{"compound": "CsBaP", "space_group": "Pbcn", "method": "r2SCAN+rVV10", "mean atomic volume [Å³/atom]": 38.0}
{"compound": "RuSi3B4C3", "space_group": "P3m1", "method": "r²SCAN", "mean atomic volume [Å³/atom]": 9.7}
{"compound": "BeSeO4", "space_group": "C2221", "method": "r2SCAN+rVV10", "mean atomic volume [Å³/atom]": 11.9}
{"compound": "BiScTe", "space_group": "P4/nmm", "method": "r2SCAN+rVV10", "mean atomic volume [Å³/atom]": 28.3}
{"compound": "SrTiO3", "space_group": "R-3c", "method": "HSEsol", "mean atomic volume [Å³/atom]": 11.5, "experiment": "SrTiO3 (Pm-3m): volume 11.91 Å³/atom (diffraction)"}
{"compound": "WRe8Ir", "space_group": "Amm2", "method": "r²SCAN", "mean atomic volume [Å³/atom]": 14.8}
{"compound": "CuMgHg2GaTe5", "space_group": "C2221", "method": "r2SCAN+rVV10", "mean atomic volume [Å³/atom]": 31.2}
{"compound": "AlWO4", "space_group": "P-1", "method": "r2SCAN+U", "mean atomic volume [Å³/atom]": 9.8, "experiment": "AlWO4 (C2/m): volume 9.78 Å³/atom (diffraction)"}
{"compound": "YOF", "space_group": "P2/c", "method": "r²SCAN", "mean atomic volume [Å³/atom]": 13.5, "experiment": "YOF (R-3m): volume 13.10 Å³/atom (diffraction)"}
{"compound": "MgCu2-type ZrFe2", "method": "r²SCAN", "mean atomic volume [Å³/atom]": 14.9, "experiment": "volume 14.83 Å³/atom (diffraction)"}
{"compound": "Ba3Mn7O10", "space_group": "Pmmn", "method": "r2SCAN+U", "mean atomic volume [Å³/atom]": 13.8}
{"compound": "BiInS2", "space_group": "P63/mcm", "method": "PBEsol", "mean atomic volume [Å³/atom]": 25.8}
{"compound": "Mo3ReC4", "space_group": "P-6m2", "method": "r²SCAN", "mean atomic volume [Å³/atom]": 10.2}
{"compound": "Rb2Tl2PdSn2Te9", "space_group": "Fmmm", "method": "r2SCAN+rVV10", "mean atomic volume [Å³/atom]": 33.9}
{"compound": "Gd2O3", "space_group": "Pnma", "method": "r²SCAN", "mean atomic volume [Å³/atom]": 13.5, "experiment": "Gd2O3 (Ia-3): volume 15.70 Å³/atom (diffraction)"}
{"compound": "ordered PdSb0.25As0.75", "space_group": "P-6m2", "method": "PBEsol", "mean atomic volume [Å³/atom]": 17.9}